Computed values

DFT (PBE) predicts that a (10-10) slab of trigonal InSc2N3 (space group P-3m1) (8.4 Å film) has an electron affinity χ of 3.47 eV.
r2SCAN meta-GGA gives a (11-20) slab of trigonal ordered Cd0.5Hg0.5Te (space group P3m1) (11.5 Å film) an electron affinity χ of 4.15 eV.
RPBE+U gives an atomically thin sheet of Cr2ICl2Br3 an electron affinity χ of 4.83 eV.
DFT (PBE) predicts that the (001) surface of GeSiO4 (space group P21/c) (4.7 Å film) has an electron affinity χ of 5.85 eV.
DFT (PBE) predicts that a (010) slab of monoclinic LiSbSe2 (space group Cm) (8.6 Å film) has an electron affinity χ of 4.52 eV.
WC gives a (11-20) slab of rhombohedral ordered Ga0.5Al1.5O3 (space group R-3) (9.8 Å film) an electron affinity χ of 4.37 eV.
r2SCAN meta-GGA predicts that a (11-20) slab of R8 Ge (space group R-3) (12.5 Å film, hydrogen-capped) has an electron affinity χ of 4.04 eV.
HSE06 hybrid DFT gives a sheet of CuI (space group P3m1) (2 layers) an electron affinity χ of 2.49 eV. Experimentally, CuI (F-43m) has an electron affinity of 3 eV.
HSE06@PBE gives a (001) slab of rutile HfO2 (4.9 Å film) an electron affinity χ of 1.91 eV. Experiment gives HfO2 (phase not stated) an electron affinity of 2.7 eV.
DFT-LDA gives an atomically thin sheet of ordered HfSe1.5S0.5 an electron affinity χ of 5.34 eV.
DFT (PBE) predicts that a (110) slab of tetragonal ZnBeO2 (space group I-42d) (6.1 Å film) has an electron affinity χ of 3.59 eV.
r2SCAN+D4 predicts that an atomically thin sheet of orthorhombic Sb2Se3 (space group Pnma) (1 layer) has an electron affinity χ of 4.30 eV. Measurements on Sb2Se3 (Pnma) find an electron affinity of 4.15 eV.
rVV10 predicts that an atomically thin sheet of monoclinic ordered Hf0.5Zr0.5O2 (space group C2/m) (2 layers) has an electron affinity χ of 3.61 eV.
DFT (PBEsol) gives a (100) slab of orthorhombic ordered GaP0.4As0.6 (space group Imm2) (5.9 Å film) an electron affinity χ of 4.96 eV.
DFT (PBE) gives an atomically thin sheet of monoclinic PtP2SnSe6 (space group C2) (1 layer) an electron affinity χ of 4.16 eV.
HSE06@PBE predicts that the (11-20) surface of wurtzite CdS (space group P63mc) (6.2 Å film) has an electron affinity χ of 3.76 eV. In experiments on CdS (P63mc), the electron affinity is 4.8 eV (single crystal, photoemission).
PBE+D3 gives a (11-20) slab of trigonal GaInPAs (space group P3m1) (4.1 Å film) an electron affinity χ of 3.65 eV.
HSE06@PBE gives a (100) slab of monoclinic AlGaS3 (space group C2/m) (15.1 Å film) an electron affinity χ of 4.34 eV.
RPBE+D3 gives a (0001) slab of beta-Si3N4 (4.3 Å film) an electron affinity χ of 4.20 eV. Experiment gives Si3N4 (amorphous) an electron affinity of 2.1 eV.
DFT (PBE) predicts that the (110) surface of KRbAu2 (space group Fm-3m) (11.6 Å film) has an electron affinity χ of 2.73 eV.
AM05 predicts that a (11-20) thin film of CdSiP2 (about 8 Å thick (on the ordered crystal's own axes), with As for the outermost P) has an electron affinity χ of 4.44 eV.
DFT (PBE) gives a (010) slab of monoclinic ordered Cd0.5Zn0.5Te (space group Cm) (6.6 Å film) an electron affinity χ of 3.55 eV.
DFT-LDA predicts that a (11-20) slab of rhombohedral B2NP (space group R3m) (7.2 Å film) has an electron affinity χ of 5.12 eV.
WC predicts that a (10-10) thin film of CdSe (about 11 Å thick, with Te for the outermost Se) has an electron affinity χ of 4.21 eV.